First-principles data

At the RPBE level, Rh4PdCu4Zn7Ge2 [P4/mmm] (remark: relaxed again to a volume 8% larger than its try's) shows a ΔE_H (RPBE) of -0.23 eV.
According to DFT (LDA), Y27Ge53 [C2] has a total magnetic moment per atom of 0.00 μB/atom.
According to r2SCAN+rVV10, CuIn5S8 thiospinel has a volume per atom of 21.8 A^3/atom.
According to r2SCAN+rVV10, Hf2Se3 [Fddd] has an E_f of -1.44 eV/atom.
At the DFT-r2SCAN level, CaMgSnSiP4 [Pc] shows a volume per atom of 24.1 A^3/atom.
At the DFT-r2SCAN level, LaMoN3 [C2/c] shows an E_f of -1.11 eV/atom.
According to DFT-r2SCAN, Ti2Os4AlSb (100) [P4/mmm] has an E_surf of 2.57 J m-2.
At the r2SCAN+rVV10 level, ScZr3C3 [P2/m] shows a volume per atom of 14.9 A^3/atom.
At the r2SCAN+rVV10 level, CdBe3S4 (10-1) [P21] shows an E_surf of 0.69 J m-2.
At the DFT-HSE06 level, BaCeGd11Cu3O24 [P1] shows a theoretical min. direct gap of 2.37 eV, a crystal density of 7.61 g/cc and an E_hull (compound itself excluded from the hull) of 86 meV per atom.
According to r2SCAN+rVV10, Ac2MgHfTe6 [P21/c] has an elastic shear modulus of 28 GPa and an E of 71 GPa.
According to r2SCAN with the RPA's correction, a neutral vacant oxygen site (Va_O) in strontium boroarsenate (SrBAsO5) [P31] has a formation energy of a neutral O vacancy including the random phase approximation correction of 2.48 eV.
Experimentally, P3N3F6 (Pnma) has a volume of 15.39 Å³/atom (diffraction). At the DFT-r2SCAN level, P3N3F6 [Pnma] shows a volume per atom of 15.0 A^3/atom.
According to DFT-r2SCAN, Ti17O32 [Imm2] has a mean specific surface energy of the Wulff polyhedron of 0.82 J m-2, a proportion of the equilibrium particle surface occupied by the dominant facet type of 44 %, a flatness of the equilibrium crystal shape of 1.05, an elongation of the crystal's equilibrium form of 1.32, a sphericity of the equilibrium crystal shape of 0.86 and a formation energy of a 5-nanometer particle of -3.201 eV/atom.
According to RPBE, the (10-10) surface of Y3Ru4Al12 [P63/mmc] (remark: on the YAl2 side of (10−10), next to Ru and Y) has a RPBE activation energy for N2 dissociation from the gas phase of 0.59 eV, a DFT-RPBE N2 dissociation barrier relative to the adsorbed molecule of 1.29 eV and a RPBE transition-state energy for N2 dissociation of 0.59 eV.
According to DFT-r2SCAN, RbAcTa2O7 [P4/mmm] has a crystal density of 7.58 g/cc, an E_hull (compound itself excluded from the hull) of 6 meV per atom and a cohesive energy per atom of 6.86 eV/atom.
At the DFT-r2SCAN level, Ni6Ag3Cd2In13 [Amm2] shows a theoretical energy band gap of 0.00 eV.
According to DFT-PBEsol, Ti3Mo2B4C4 [R-3m] has a total magnetic moment per atom of 0.00 μB/atom.
At the r2SCAN+U level, Ti23RuO48 [Cm] shows a crystal density of 3.79 g/cc and an E_hull (compound itself excluded from the hull) of 22 meV per atom.
According to DFT-r2SCAN, La5Tl2 [C2/c] has a volume per atom of 33.7 A^3/atom.
At the DFT-r2SCAN level, V3W13SnAs [P4mm] shows an elongation of the crystal's equilibrium form of 1 and a proportion of the equilibrium particle surface occupied by the dominant facet type of 69 %.
According to r2SCAN+rVV10, Ca5YWO5NF6 [P1] has an E_f of -3.52 eV/atom.
According to DFT-r2SCAN, Sc2In(AsO4)3 [Imma] has a total magnetic moment per atom of 0.00 μB/atom.
According to DFT-r2SCAN, ZnAl12 [R-3] has an elastic shear modulus of 41 GPa and an E of 108 GPa.
According to DFT-r2SCAN, NaCu3S2 [I-42d] has an E_f of -0.50 eV/atom.
According to the study of a defect (r2SCAN, against HSE06's band edges, with one trapped carrier's self-interaction removed), a phosphorus-on-sulfur substitution (P_S) in ZnBeS2 [Pna21] has a defect formation energy E_f (E_F at midgap, most favorable chemical potentials) of 0.45 eV.
At the DFT-r2SCAN level, Gd5Pb3 [P63/mcm] (remark: another defect is cheaper) shows a formation energy of the most stable exchange antisite pair of 3.02 eV.
According to DFT-r2SCAN, Tl2GeO3 (0001) [P63/mmc] has an E_surf of 0.14 J m-2.
At the DFT-r2SCAN level, NaTi5O10 [P2/m] shows an elastic shear modulus of 63 GPa and an E of 165 GPa.
According to r2SCAN+rVV10, Cd14GeSe16 [Cm] has a crystal density of 5.55 g/cc, an E_hull (compound itself excluded from the hull) of 36 meV per atom and a cohesive energy per atom of 2.78 eV/atom.
At the DFT-r2SCAN level, HfTi4N5 [P63/mmc] shows a total magnetic moment per atom of 0.00 μB/atom.
In experiments on MnO (phase not stated), the ordered moment is 4.58 μB (for Mn, type-II antiferromagnetic phase). According to r2SCAN+U, manganese(II) oxide (MnO) [P63/mmc] has a largest atomic magnetic moment of 4.09 Bohr magnetons, a saturation magnetization of 0.00 T and a FM stabilisation energy against the most favourable competing order of -89.6 meV per magnetic atom.